Computed values

| compound | space group | case | method | remark | result | expt. |
|---|---|---|---|---|---|---|
| N1 V1 | Fm-3m | at 9 GPa | GGA-PBE | - | DOS at E_F 0.875 states/eV per atom; average band velocity magnitude at E_F 4.473 10⁵ m/s; Voigt–Reuss–Hill shear modulus 174.3 GPa; aggregate Young's modulus Y (VRH) 449.5 GPa; c11 704.2 GPa; c12 181.1 GPa | N1 V1 (Fm-3m): C11 = 533 GPa (film, line-focus acoustic microscopy), C12 = 135 GPa (film, line-focus acoustic microscopy); N1 V1 (NaCl type, Fm-3m) at ambient pressure: shear modulus = 142 GPa; N1 V1 (cubic, Fm-3m) at ambient pressure: Young's modulus = 380 GPa (298 K) |
| Ge1 Si3 Sn2 | Imm2 | -1% (001) biaxial strain | r²SCAN | - | strain energy per atom 2.080 meV atom⁻¹; average in-plane stress (tensile positive) -1.291 GPa | - |
| O5 Ti1 W1 | I4mm | - | PET-OMAD-S (machine-learned potential) | - | lowest zone-center optical phonon frequency (negative if imaginary) -179.1 cm⁻¹ | - |
| HfWO5 | C2 | - | r²SCAN | - | unit-cell parameter a 12.89 Å; unit cell dimension b 4.881 Å; cell length c 5.575 Å; crystallographic density D_x 8.608 g/cc; average nearest-neighbor distance 1.896 Å; lattice angle β of the conventional cell 103.4 degrees | - |
| Zn2AsI | R3m | - | DFT-LDA | - | electron effective mass m* 0.07 m_0 | - |
| Br2 Fe1 | P-3m1 | cell parameters taken from FeCl2 | DFT-LDA | - | theoretical E_gap 0.00 eV | - |
| reidite (ZrSiO4) | I4_1/a | ε_biax = +1% in the (001) plane, all other strains zero | GGA-PBE | - | strain energy per atom 3.286 meV atom⁻¹; average in-plane stress (tensile positive) 5.657 GPa | - |
| As2 Pb1 Sn1 | R3m | - | PBE+D3(BJ) | - | unit-cell parameter a 4.177 Å; cell length c 26.80 Å; crystallographic density D_x 5.852 g/cc; average nearest-neighbor distance 2.668 Å; shortest Pb–neighbor distance in the first coordination shell 2.790 Å; maximum first-shell bond length around lead 2.790 Å | - |
| Al2 Fe1 Rh1 | Fm-3m | - | GGA-PBE | - | average band velocity magnitude at E_F 3.942 10⁵ m/s; Voigt–Reuss–Hill shear modulus 111.3 GPa; aggregate Young's modulus Y (VRH) 279.4 GPa; c11 314.4 GPa; c12 127.8 GPa; c44 125.2 GPa | - |
| In1 N2 Sc1 | P4/mmm | - | revPBE | - | Voigt–Reuss–Hill shear modulus 108.2 GPa; aggregate Young's modulus Y (VRH) 266.1 GPa; c11 337.0 GPa; c12 56.08 GPa; c13 111.3 GPa | - |
| Mg6CdZnO8 | P2/m | +1.5% biaxial strain in the (010) plane, other dimensions held | PET-MAD-S 1.6 (machine-learned potential) | - | strain energy per atom 5.390 meV atom⁻¹; average in-plane stress (tensile positive) 5.585 GPa | - |
| S1 Se2 Te1 Zn4 | P3m1 | - | r²SCAN | - | theoretical E_gap 0.89 eV | - |
| O5 Sr2 W1 | Pnma | +3% (001) biaxial strain | MACE-MPA-0 (machine-learned potential) | - | V/N 14.9 Å3/atom | - |
| B2 ZrPd | - | - | GGA-PBE | without LO-TO splitting | ω_max(Γ) 136 cm⁻¹ | - |
| BSb | F-43m | - | r²SCAN | - | V/N 18.2 Å3/atom | - |
| Hg1 Ni6 Sn1 | R-3m | - | SevenNet-l3i5 (machine-learned potential) | without LO-TO splitting | ω_max(Γ) 224 cm⁻¹ | - |
| Hf1 O4 Si1 | F-43m | - | GGA-PBE | without LO-TO splitting | ω_max(Γ) 1056 cm⁻¹ | Hf1 O4 Si1 (I41/amd): highest zone-centre phonon = 1022 cm⁻¹ (powder, Raman spectroscopy) |
| β-BaCu2S2 | - | under uniaxial strain of -1% in the [100] direction | PBE+D3 | - | strain energy per atom 0.697 meV atom⁻¹; stress along the uniaxial loading direction (positive for tension) -1.175 GPa | - |
| Ge1 Pt1 Zr1 | F-43m | - | GGA-PBEsol | - | B_0 157 GPa | - |
| Ge2ZrO6 | Immm | - | HSE06@PBE | - | theoretical E_gap 2.14 eV | - |
| cubic LiI | - | -3% (001) biaxial strain | HSE06@PBE | - | theoretical smallest valence-to-conduction band gap at the same k-point 5.580 eV | unstrained LiI (NaCl structure, Fm-3m): band gap = 6.1 eV |
| B2 Mg1 O6 Ti1 | R-3 | +1.6% (11-20) biaxial strain | SevenNet-0 (machine-learned potential) | - | strain energy per atom 3.580 meV atom⁻¹; average in-plane stress (tensile positive) 3.716 GPa | - |
| Cd2 Mg1 Te4 Zn1 | Cm | -2% (001) biaxial strain | PBE0@PBE | - | theoretical E_gap 2.46 eV | - |
| Lu1 O3 Sc1 | R-3c | - | MACE-MPA-0 (machine-learned potential) | - | Voigt–Reuss–Hill shear modulus 57.45 GPa; aggregate Young's modulus Y (VRH) 151.1 GPa; c11 280.0 GPa; c12 174.7 GPa; c13 74.40 GPa; c33 142.8 GPa | - |